Computed values

Crystal  Space group  Case  Functional  Remark  Result  observed
diamond cubic Si  Fd-3m  -  WC  -  volume per atom 20 Å³/atom  volume 20.02 Å³/atom (300 K, diffraction)
Sn₃SeTe₂  P-3m1, no. 164  (10-10) facet, 3.8 Å film  PBEsol  -  surface formation energy 0.5 J/m^2  -
WIr₃O₈  Cmmm, no. 65  -  PBEsol  -  electronic DOS in a window of about ±0.4 eV centered on the Fermi energy 0.439 states/eV per atom  -
CoFe  P-6m2, no. 187  (11-20) facet, 7.3 Å film  PBEsol  -  surface formation energy 2.6 J/m^2  -
alpha-KHF₂  I4/mcm, no. 140  (100) facet, 13.7 Å film  r2SCAN  -  surface formation energy 0.3 J/m^2  -
In₅GaSe₆  -  freestanding sheet  HSE06@PBE  doubtful  conduction band minimum below the vacuum level 4.0 eV  -
WP2  Cmc21  (010) surface, 16.7 Å film  PBEsol  -  electron work function 5.0 eV  -
Mn3Pt  P63/mmc  (10-10) surface, 8.9 Å film  LDA  doubtful  surface formation energy 3.1 J/m^2  -
ZrW₃Te₈  Pm, no. 6  -  optB88-vdW  -  electronic DOS in a window of about ±0.4 eV centered on the Fermi energy 0.485 states/eV per atom  -
Zr₂AlC MAX phase  P6₃/mmc, no. 194  substitutional B impurity at the C site, 1 in 8  r2SCAN  -  electronic DOS in a window of about ±0.4 eV centered on the Fermi energy 0.385 states/eV per atom  -
InGaP2  R-3m  (11-20) surface, 7.6 Å film  PBE+D3(BJ)  -  electron work function 4.8 eV  -
GeSSe  P3m1  sheet, 2 layers  PBE+D3(BJ)  -  cleavage energy 0.4 J/m^2  -
InGa₂Sb₃  Imm2, no. 44  (010) facet, 13.5 Å film  PBE  -  average nearest-neighbor distance 2.712 angstrom; film thickness t from the outermost nuclear positions 11.99 angstrom; minimum interatomic distance 2.671 angstrom  -
Ti₃V₂Si₃  P6₃/mcm, no. 193  -  optB88-vdW  doubtful: the average over energy may be far from the value at the Fermi level itself, and can even change the other way  electronic DOS in a window of about ±0.4 eV centered on the Fermi energy 0.703 states/eV per atom  -
ordered Al₃Si₀.₅Ge₀.₅  P-6m2, no. 187  -  LDA  -  electronic DOS in a window of about ±0.4 eV centered on the Fermi energy 0.435 states/eV per atom; highest Gamma-point phonon wavenumber of the calculated cell 331.7 cm^-1; mixing enthalpy with respect to P63/mmc Al₃Ge and P63/mmc Al₃Si 2.786 meV per atom  -
VSnSe₄  P2/m, no. 10  -  r2SCAN  -  net magnetization 0.2 Bohr magnetons per atom  -
In₄Ga₄SeS₃Te₄  -  freestanding sheet  LDA  doubtful: it includes the strain energy of another functional's geometry  mixing energy relative to isostructural InGaSeTe and InGaSTe sheets -0.618 meV per atom  -
WNb₃  Pmmm, no. 47  substitutional Ta impurity at the Nb site (site 1 of 3), under -0.8% of biaxial strain in the (100) plane ({110} on the underlying cubic axes), 8.33% Ta  PBEsol  -  electronic DOS in a window of about ±0.4 eV centered on the Fermi energy 0.991 states/eV per atom  -
LiErO₂  I4₁/amd, no. 141  (001) facet, 7.8 Å film  PBE  doubtful: the run may have ended in a false, metastable or unconverged electronic or spin state  surface formation energy 0.5 J/m^2  -
HfTaNbC₃  I4mm, no. 107  substitutional B impurity at the C site (next to 4 Hf, 1 Nb and 1 Ta), 16.7% B  PBEsol  -  electronic DOS in a window of about ±0.4 eV centered on the Fermi energy 0.320 states/eV per atom  -
Ir₂B₃  C2/m, no. 12  (100) facet, 20.9 Å film  PBE  -  electronic DOS in a window of about ±0.2 eV centered on the Fermi energy 0.282 states/eV per atom  -
3R-TaS₂  -  freestanding sheet, 3 layers  PBE+D3(BJ)  -  electronic DOS in a window of about ±0.2 eV centered on the Fermi energy 0.736 states/eV per atom  -
Mg₄AlNbO₈  I-4, no. 82  neutral Mg monovacancy, 28-atom cell, from the pure elements  PET-OMat-S (machine-learned potential)  -  E_form 7.8 eV  -
hexagonal CrSi₂  -  (0001) facet, 8.5 Å film  PBE  doubtful  electron work function 4.2 eV  CrSi2 (P6222): work function 3.9 eV (approximate mid-value of reported values)
wurtzite GaN  P6₃mc, no. 186  (10-10) facet, 11.0 Å film  PBEsol  -  surface formation energy 1.8 J/m^2  -
Cu₃AlIn₂O₆  C2/m, no. 12  (010) facet, 14.2 Å film  PBE  -  conduction band minimum below the vacuum level 3.7 eV  -
Bi₂Te₃  R-3m, no. 166  freestanding sheet, 1 layer  HSE06@PBE  -  calculated energy band gap 1.5 eV  Bi2Te3 (rhombohedral tetradymite, R-3m): band gap 0.14 eV (film, 10 layers, 300 K, ARPES)
SnP  I4mm  (100) surface, 11.5 Å film  PW91  -  electron work function 4.8 eV  -
LiTiO₂  I4₁/amd, no. 141  -  r2SCAN  -  electronic DOS in a window of about ±0.2 eV centered on the Fermi energy 0.291 states/eV per atom  -
SnGeSeTe  R3m, no. 160  (11-20) facet, 8.4 Å film  r2SCAN+rVV10  -  ionization energy 5.0 eV  -
CdZnTe2  P3m1  (11-20) surface, 8.8 Å film  r2SCAN  -  conduction band minimum below the vacuum level 3.4 eV  -
GaAlP2  R3m  (11-20) surface, 9.6 Å film  PBEsol  -  conduction band minimum below the vacuum level 4.6 eV  -